Computed values

[PET-MAD-S 1.6 (machine-learned potential)] ordered ZnSi0.75Ge0.25N2 in P1: bulk modulus = 196 GPa
[PBEsol] ordered InAs0.25P0.75 in P-43m: bulk modulus = 64 GPa
[PBEsol] ordered Al0.25Ga0.75Se0.5S0.5, sheet: calculated band gap = 2.0 eV
[r2SCAN+D3(BJ)] Al3Ga3As2P4 in Cm (remark: doubtful: it includes the strain energy of another functional's geometry): formation energy from the elements = -0.6 eV per atom
[PBE] CaLaCd2(110) slab in Fm-3m, 8.1 Å film: near-Fermi-level density of states (DOS, window half-width ≈ 0.2 eV) = 1.014 states/eV per atom
[r2SCAN] Y2C electride(11-20) slab in R-3m, 5.4 Å film: near-Fermi-level density of states (DOS, window half-width ≈ 0.2 eV) = 0.895 states/eV per atom
[PBEsol] FeCo4 in I4/mmm: formation energy from the elements = 0.0 eV per atom
[rSCAN] MoSeS, sheet: ionization potential = 5.8 eV
[PBE+D3(BJ)] ordered CuAl0.5Ga0.5O2 in P-3m1: calculated maximum gap around the Fermi energy = 1.150 eV, calculated occupied-unoccupied gap = 1.150 eV; vs measured: CuAl0.5Ga0.5O2 (alloy, R-3m): band gap = 2.84 eV (optical absorption)
[HSE06] ordered W0.5Mo0.5Se2 in Pmma, sheet, 2 layers: calculated direct gap Eg,dir = 1.873 eV; vs measured: bulk W0.5Mo0.5Se2 (alloy, P63/mmc): smallest direct gap = 1.6 eV (80 K, reflectance)
[PBEsol] Sr4As2O(100) slab in I4/mmm, 4.8 Å film: ionization potential = 2.7 eV
[PBE+D3(BJ)] NbSeSBr2 in C2/m, sheet, 1 layer: effective mass of electrons = 0.86 m₀
[r2SCAN+D3(BJ)] SiH in P-3m1, sheet, 5 layers: EA = 3.0 eV
[PBEsol] Fe2CoPd(110) slab in P4/mmm, 3.8 Å film (remark: doubtful): near-EF spin polarization = -59.48 %
[MACE-MPA-0 (machine-learned potential)] ordered Hf0.5Ti0.5GeSi in F222: G_Hill = 89.09 GPa, VRH Young's modulus = 221.8 GPa
[PBE+D3(BJ)] In6Se5S in Cm, sheet, 2 layers (remark: doubtful): ionization potential = 5.7 eV
[MACE-MPA-0 (machine-learned potential)] Lu2Si4TaNbO16 in P-4m2: G_Hill = 93.87 GPa, VRH Young's modulus = 244.0 GPa, highest Γ-point phonon frequency of the simulation cell = 1037 cm⁻¹, mixing enthalpy with respect to I-4m2 LuSi2NbO8 and I-4m2 LuSi2TaO8 = 0.052 meV per atom
[LDA] ordered KNaSi0.25Ge0.75As2 in C2 (remark: doubtful: it includes the strain energy of another functional's geometry): mixing enthalpy with respect to Ima2 KNaGeAs2 and Ima2 KNaSiAs2 = 0.437 meV per atom
[PBE] ordered HfSn0.25Ge0.25Si0.5O4 in P-4m2: formation energy from the elements = -2.8 eV per atom
[PBEsol] In2SSe2, point defect Pb_In (next to 1 S and 3 Se) in a sheet, 25% Pb (remark: doubtful): WF = 5.8 eV
[r2SCAN] ordered Hf0.5Ti0.5O2(100) slab in Pmma, 5.8 Å film: average nearest-neighbor distance = 1.908 Å, slab thickness d between the centres of the outermost atoms = 4.760 Å, shortest interatomic contact = 1.758 Å
[PBEsol] PbHCl in P6_3/mmc (remark: doubtful): near-Fermi-level density of states (DOS, window half-width ≈ 0.2 eV) = 0.092 states/eV per atom
[MACE-MPA-0 (machine-learned potential)] SrTiO3 in R3m: cell volume per atom = 12 Å^3/atom; vs measured: SrTiO3 (Pm-3m): volume = 11.85 Å³/atom (diffraction)
[PBE] ordered Hg0.8Zn0.2Te(100) slab in I-4m2, 4.6 Å film: surface energy σ = 0.1 J/m^2
[PBE] PbZnO2 in P4mm, sheet, 4 layers (remark: doubtful): WF = 4.1 eV
[PBEsol] MgCd4ZnSe6 in Cm, neutral point defect V_Cd (site 4 of 4), 36-atom cell, from the pure elements (remark: doubtful): E_f = 3.3 eV
[PBEsol] ordered MgSn0.5Ge0.5O3 in Cm (remark: doubtful: this method may have relaxed the cell to another structure than the given one): effective mass of electrons = 0.28 m₀
[PBEsol] ordered AlAs0.375P0.125Sb0.5 in I-4m2: calculated band gap = 0.6 eV
[PBE+D3(BJ)] ordered SnAs0.5P0.5 in P4/mmm: near-Fermi-level density of states (DOS, window half-width ≈ 0.4 eV) = 0.341 states/eV per atom, mixing enthalpy with respect to Fm-3m SnP and Fm-3m SnAs = 15.47 meV per atom, G_Hill = 41.34 GPa, VRH Young's modulus = 104.6 GPa, ν_VRH = 0.265, isotropic aggregate VP = 4.538 km s⁻¹
[PBE] ordered SnGe0.5Si1.5N4 in Pm, point defect Al_Si (site 3 of 3), 1 in 6: a = 8.145 Å, b lattice parameter = 3.136 Å, length of lattice vector c = 8.175 Å, avg. dopant–NN distance (4 neighbors) = 1.889 Å, relative change in volume per atom = 2.325 %
[PBEsol] CsRbGeF6 in F-43m, neutral point defect Cs_Rb, 36-atom cell: calculated maximum gap around the Fermi energy = 5.982 eV, calculated occupied-unoccupied gap = 5.982 eV
[PBE+D3(BJ)] In3PSb2 in P3m1, point defect Cd_In (next to 1 P and 3 Sb), 1 in 12: near-Fermi-level density of states (DOS, window half-width ≈ 0.4 eV) = 0.147 states/eV per atom